First-principles data

| compound | space group | system | functional | result | experiment |
|---|---|---|---|---|---|
| fluorite-type H₂Sc | - | - | LDA | volume 9 Å³ per atom | volume 9.12 Å³/atom (diffraction) |
| LiPbTiH6 | F-43m | -2% biaxial strain in the (001) plane | PBE | density 4.375 g/cm³; mean distance to the nearest neighbour 1.914 Å; shortest distance from Li to its first shell of neighbours 1.843 Å; longest distance from Li to its first shell of neighbours 1.948 Å; strain normal to the (001) plane 1.381 % | - |